* Mg₅O₆Zn (space group C2/m), uniaxial strain ∥ [100]: -2.4%: GGA-PBEsol atomic volume 9.3 Å³/atom
* AsBr₂CsSn₂ (space group P6̄m2): SevenNet-l3i5 (machine-learned potential) ΔE_f -0.78 eV atom⁻¹
* MoN₆Ti₂V₃ (space group P3m1), under 15 GPa: GGA-PBE density of states N(E) averaged over approximately E_F ± 0.4 eV 0.645 states/eV per atom
* Fe₂IrNi₂Pt₃ (space group Pmmm): GGA-PBE total magnetic moment per atom 1.18 μB per atom
* Li2SnWTe6 (space group R3): GGA-PBE density of states N(E) averaged over approximately E_F ± 0.2 eV 0.480 states/eV per atom
* GaS, nanosheet, same cell size and shape as GaSe: HSE06@PBE computed smallest direct gap 2.576 eV
* Sn₂W (space group P6₂22): GGA-PBEsol crystal density 12.16 g/cm^3, mean nearest-neighbor separation 2.890 Å, unit-cell edge length a 5.175 Å, c lattice constant 7.442 Å, average distance from the Sn site to its 10 nearest neighbors 2.952 Å
* BiIn₇ (space group P6̄m2): PET-MAD-S 1.6 (machine-learned potential) atomic volume 27.1 Å³/atom
* Cs2AgCrCl6 (space group P-3m1), +1% uniaxial strain along [11-20]: GGA-PBE total magnetic moment per atom 0.30 μB per atom
* FeNi₆Os (space group C2/m): r2SCAN meta-GGA density of states N(E) averaged over approximately E_F ± 0.2 eV 1.095 states/eV per atom, spin polarisation near the Fermi level -29.56 %, highest spin magnetic moment among all atomic sites 3.254 μB
* Si₄Ti₃Zr (space group Pm), +1.2% biaxial strain parallel to (001): PET-OMAD-S (machine-learned potential) E_strained − E_unstrained 3.652 meV per atom, average in-plane stress (tensile positive) 3.139 GPa
* Ni₅Pd₃ (space group I4/mmm), +1% equibiaxial strain in (001), other strain components zero: MACE-MPA-0 (machine-learned potential) E_strained − E_unstrained 3.050 meV per atom, average in-plane stress (tensile positive) 3.724 GPa
* Ni₂RuSi₆ (space group I4/mmm): GGA-PBEsol ΔE_f -0.44 eV atom⁻¹
* LiNZn (space group P4₂/mmc): HSE06 hybrid DFT (remark: doubtful: it includes the strain energy of another functional's geometry) E − E(F4̄3m ordering) 104.3 meV per atom
* C₂Ge₅Si (space group R3m), +2% equibiaxial strain in (0001), other strain components zero: GFN1-xTB (tight binding) density of states N(E) averaged over approximately E_F ± 0.2 eV 0.090 states/eV per atom, E_strained − E_unstrained 9.369 meV per atom, average in-plane stress (tensile positive) 3.950 GPa
* Bi₂Ru (space group Pnnm): rev-vdW-DF2 atomic volume 25.2 Å³/atom
* ZrFe6Ge6 (space group P6/mmm), -2.4% biaxial strain in the (11-20) plane: r2SCAN meta-GGA atomic volume 13.5 Å³/atom [experiment: unstrained ZrFe6Ge6 (P6/mmm): volume 13.59 Å³/atom (diffraction)]
* Ba₃O₉Ti₂Zr (space group Cmm2), +1.6% biaxial strain parallel to (100): GGA-PBEsol E_strained − E_unstrained 5.554 meV per atom, average in-plane stress (tensile positive) 4.236 GPa
* Pb4Fe6O13 (space group Fmm2): PBE+U atomic volume 18.7 Å³/atom
* Ge₂SSe (space group R3̄m): GGA-PBEsol unit-cell edge length a 3.856 Å, c lattice constant 18.87 Å, crystal density 5.255 g/cm^3, mean nearest-neighbor separation 2.706 Å
* C₅Hf₂Si₃ (space group R3m): MACE-MPA-0 (machine-learned potential) ΔE_f -0.11 eV atom⁻¹
* Fe₉Ge₂Lu (space group I4₁/amd): GGA-PBE highest spin magnetic moment among all atomic sites 2.260 μB
* O₆RuSnSr₂ (space group I4/m): GGA-PBEsol density of states N(E) averaged over approximately E_F ± 0.2 eV 0.494 states/eV per atom, spin polarisation near the Fermi level -99.56 %, highest spin magnetic moment among all atomic sites 1.376 μB
* ω-Ta (space group P6/mmm): GGA-PBE density of states N(E) averaged over approximately E_F ± 0.2 eV 1.044 states/eV per atom, Fermi-surface average of v_F 4.551 10⁵ m/s
* C₂MoSi (space group P6₃mc), +2% biaxial strain parallel to (0001): r²SCAN+D3(BJ) E_strained − E_unstrained 13.35 meV per atom, average in-plane stress (tensile positive) 9.087 GPa
* Ge₄Si₃Sn (space group Amm2), -2.4% biaxial strain parallel to (010): GFN1-xTB (tight binding) E_strained − E_unstrained 10.90 meV per atom, average in-plane stress (tensile positive) -3.008 GPa
* Fe₃Mn₅Pt₈ (space group Amm2): GGA-PBEsol (remark: not the ground state) ΔE_f -0.20 eV atom⁻¹
* Cd₃SSeTe (space group Cm): Stillinger-Weber (force field) (remark: without LO-TO splitting) highest phonon wavenumber at q = 0 (without LO–TO splitting) 352 cm-1
* KHgCO3F (space group P-6m2): PET-OMat-S (machine-learned potential) lowest optical phonon frequency at Γ (imaginary shown as negative) -246.2 cm-1
* PdPtSi₂ (space group Pmn2₁): RPBE density of states N(E) averaged over approximately E_F ± 0.2 eV 0.272 states/eV per atom
* Fe₄Rh (space group R3̄m): PET-OMat-S (machine-learned potential) ΔE_f 0.10 eV atom⁻¹
* MoO₄W (space group P6̄m2), +1% strain along the [11̄00] axis, no transverse cell relaxation: PET-MAD-S 1.6+D3(BJ) (machine-learned potential) E_strained − E_unstrained 1.843 meV per atom, σ_uniaxial (tensile > 0) 4.838 GPa